Li2ZnIn2Se4S in Cm, No. 8 by r2SCAN+D3(BJ) (remark: doubtful: it includes the strain energy of another functional's geometry) -> formation enthalpy -1.02 eV per atom
SrCaZn2Cl8 in I-4, No. 82 by PET-MAD-S 1.6 (machine-learned potential) -> VRH shear modulus G 15.79 GPa, polycrystalline Young's modulus (Hill) 41.91 GPa, highest zone-center phonon frequency of the computed cell 292.7 1/cm, mixing enthalpy with respect to I41/a SrZnCl4 and I41/a CaZnCl4 2.762 meV per atom, Poisson's ratio νH in the Hill approximation 0.327, longitudinal wave velocity of the polycrystalline aggregate 4.464 km/s
Al5N2P2Sb in R3m, No. 160 by r2SCAN+SOC -> average volume per atom 17.4 A^3/atom
Sc4In2CN in P-3m1, No. 164 by PET-MAD-S 1.6 (machine-learned potential) (remark: without LO-TO splitting) -> top zone-centre optical mode 535 1/cm
In5SnSb3Te in P1, -3.6% uniaxial strain along [010], other dimensions held by r2SCAN -> softest optical mode frequency at q = 0 (negative if unstable) 45.34 1/cm
BaNbBiO6 in P312, No. 149 by PBEsol -> bulk modulus B0 79 GPa
V3PtN in Pm-3m, No. 221 by HSE12s -> softest optical mode frequency at q = 0 (negative if unstable) 155.8 1/cm
Ag3PS4 in I-42m by HISS -> computed E_gap 2.71 eV; vs measured: Ag3PS4 (Pmn21): band gap 2.43 eV (powder, diffuse reflectance)